Simulation summary

Ca3Sc2HfAs6(010) (space group C2/m, #12), film 5.9 angstroms in thickness by r²SCAN+SOC → vacuum work function 4.1 eV
LaZnAl (space group C2/m, #12), neutral carbon at an interstitial site (C_i), supercell of 24 atoms by TM → electronic density of states near the Fermi level (within about 0.4 eV) 0.552 states/eV per atom
CuBi (space group Pmma, #51), 2D form, 1L nanosheet by rVV10 → electronic density of states near the Fermi level (within about 0.2 eV) 0.300 states/eV per atom
RuCu, (11-20) film, about 8 Å thick, with Ir for the outermost Ru by r2SCAN → theoretical energy gap 0.0 eV
CoCu3Al2 (space group C2/m, #12) by PBEsol → V/N 12 A^3/atom
TiPt2S2Se4 (space group P-3m1, #164), neutral selenium on the sulfur site (SeS), supercell of 36 atoms by rVV10 → electronic density of states near the Fermi level (within about 0.4 eV) 0.390 states/eV per atom
hexagonal LiO, lithium-site copper (CuLi) (site 2 of 2), 25% Cu doping by r²SCAN+SOC → net μ_spin per cell 1.996 μB, largest local magnetic moment (spin contribution) 0.720 μB, maximum absolute site-resolved orbital moment m_orb 0.032 μB
CuAlBr4 (space group C2) by PBEsol → V/N 29 A^3/atom; vs expt.: CuAlBr4 (P-42c): volume 29.04 Å³/atom (293 K, diffraction)